Crystal & Symmetry & System & Theory & Volume [Å³ per atom] & experimental value \\
\hline
Zr3GeSn2 & P3m1 & - & DFT (PBEsol) & 24.5 & - \\
Zr2Mo & P-3m1 & - & hybrid DFT (HSE06) & 19.9 & - \\
Ca2CdSi & Fm-3m & - & DFT (r2SCAN) & 24.9 & - \\
Ti2Co & I4/mmm & at 4 GPa & HISS & 14.4 & Ti2Co (Fd-3m) at ambient pressure: volume = 12.70 Å³/atom (diffraction) \\
IrPS & P213 & - & PET-OMat-S+D3(BJ) (machine-learned potential) & 14.9 & - \\
Ti5HfCN5 & P3m1 & - & DFT (r2SCAN) & 10.0 & - \\
ZrNbAl2Ga2 & Imm2 & - & hybrid DFT (HSE06) & 16.3 & - \\
ZrCu5Sb & P4/mmm & - & hybrid DFT (HSE06) & 16.6 & - \\